{"compound": "SiC", "space_group": "P-6m2", "method": "r2SCAN", "average DOS within approximately ±0.2 eV of the Fermi level [states/eV per atom]": 0.263, "mean Fermi velocity ⟨v_F⟩ [10⁵ m/s]": 11.38}
{"compound": "HgGaTe2", "space_group": "P-6m2", "system": "lattice fixed to that of InGaTe2", "method": "PBE+D3(BJ)", "average DOS within approximately ±0.2 eV of the Fermi level [states/eV per atom]": 0.466}
{"compound": "TiNbGe2Si2", "space_group": "C2", "system": "+1% uniaxial strain along [100], other dimensions held", "method": "PBEsol", "average nearest-neighbour interatomic distance [angstrom]": 2.581, "distance from germanium to the closest atom in its first coordination shell [angstrom]": 2.567, "longest center-to-vertex distance in the Ge coordination polyhedron [angstrom]": 3.291}
{"compound": "VSnS4", "system": "freestanding sheet", "method": "vdW-DF-cx", "average DOS within approximately ±0.2 eV of the Fermi level [states/eV per atom]": 0.426}
{"compound": "CdHgTe2", "space_group": "P3m1", "method": "PBEsol", "formation energy [eV atom⁻¹]": -0.24}
{"compound": "In6TeS5", "system": "freestanding sheet, uniaxial ε = -0.75% along the shortest lattice translation", "method": "PBEsol", "conduction-band effective mass [mₑ]": 0.23}
{"compound": "AlB2N3", "space_group": "P63/mmc", "method": "rev-vdW-DF2", "formation energy [eV atom⁻¹]": -0.59}
{"compound": "InGaZnO4", "space_group": "R3m", "method": "PBE", "calculated minimum direct energy gap [eV]": 1.307, "expt.": "InGaZnO4 (R-3m): band gap 3.27 eV (powder, optical gap)"}